DFT results

Formula & Space group & Theory & Result & measured \\
\hline
Zr3FePd12 & P4/mmm & r²SCAN & electrons per atom (filled shells, Zr 4d) 2.8; band centre from the Fermi level (filled shells, Zr 4d) -3.39 eV; electrons per atom (filled shells, Fe 3d) 6.3; band centre from the Fermi level (filled shells, Fe 3d) -4.32 eV; electrons per atom (filled shells, Pd 4d) 9.3; band centre from the Fermi level (filled shells, Pd 4d) -3.32 eV & - \\
Ba4GaAs4 & P42/nmc & r2SCAN+rVV10 & plasma frequency 1.80 eV; rms Fermi velocity 2.33 ×10⁵ m/s; resistivity times mean free path 36.7 ×10⁻¹⁶ Ω m² & - \\
Bi3NbO7 & P-1 & r²SCAN & distance to the next valence band 0.30 eV & - \\
Ru5PtGa6 & Immm & r²SCAN & energy of formation -0.42 eV/atom & - \\
Pd6Cu2Zn & Fmmm & r²SCAN & volume 13.9 Å³/atom & - \\
KSeF5 & Pnma & r²SCAN & r2SCAN gap without the coupling 5.15 eV & - \\
Sr5Bi3O & I4/mcm & HSE06 & calculated band gap 0.13 eV & - \\
ScMgAg & P-62m & r²SCAN & mean Bader basin volume (Sc) 13.9 Å³; mean Bader basin volume (Mg) 8.0 Å³; mean Bader basin volume (Ag) 40.3 Å³ & - \\
Sr2Rh3PtSb4 & P-4m2 & r²SCAN & resistivity times mean free path along worst axis 46.3 ×10⁻¹⁶ Ω m² & - \\
Fr2MoF5 & P4/mmm & r2SCAN+U & mean spins with what they induce (Mo) 3 μB & - \\
ordered AlSb0.75As0.25 & P-43m & r2SCAN+rVV10 shifted to the HSE06 gap & direct absorption at 589 nm 1.2 per μm; efficiency of an ideal solar cell 0.5 μm thick by direct absorption 20.0 % & - \\
La2NiRh3Ga4 & P-4m2 & r²SCAN & field gradient Vzz (La) 2.25 ×10²¹ V/m²; field gradient's asymmetry (La) 0.02; quadrupole coupling size (La) 11.2 MHz; highest NQR line (La) 2.40 MHz; field gradient Vzz (Ni) 0.39 ×10²¹ V/m²; field gradient's asymmetry (Ni) 0.00 & - \\
Y4GeN3 & P63/mmc & r²SCAN & unscreened plasma energy of free electrons 3.20 eV; least unscreened plasma energy over polarisations 1.31 eV; lowest plasmon 13.20 eV; plasmonic quality −ε1/ε2 at 633 nm 0.26; sunlight absorbed by an opaque piece 53 %; daylight through a 10 nm film 58 % & - \\
BaSr2Mg2 & Cmcm & r²SCAN & field gradient Vzz (Ba) 2.16 ×10²¹ V/m²; field gradient's asymmetry (Ba) 0.95; quadrupole coupling size (Ba) 12.3 MHz; highest NQR line (Ba) 7.03 MHz & - \\
CuGa2AsTe2 & I-4m2 & r2SCAN+rVV10 & bulk over shear modulus 1.92; longitudinal sound speed 4.28 km/s; transverse sound speed 2.37 km/s; mean sound speed 2.64 km/s; Debye temperature 268 K; minimum lattice thermal conductivity 0.58 W/(m K) & - \\
tetragonal CrB & I41/amd & r²SCAN & log moment slope with log volume 19.0; hydrostatic bulk modulus 265 GPa & CrB (Cmcm): bulk modulus 269 GPa (powder, X-ray diffraction under hydrostatic compression) \\